According to HSE, Cd4ZnO5 (space group R3m) (pressurized to 4 GPa) has a theoretical E_gap of 1.05 eV. In the lab, Cd0.8Zn0.2O (alloy, Fm-3m) shows an optical gap of 2.52 eV (film, Optical gap). According to GGA-PBEsol, Cs2AgSiBr5Cl (space group I4mm) has a theoretical E_gap of 0.00 eV.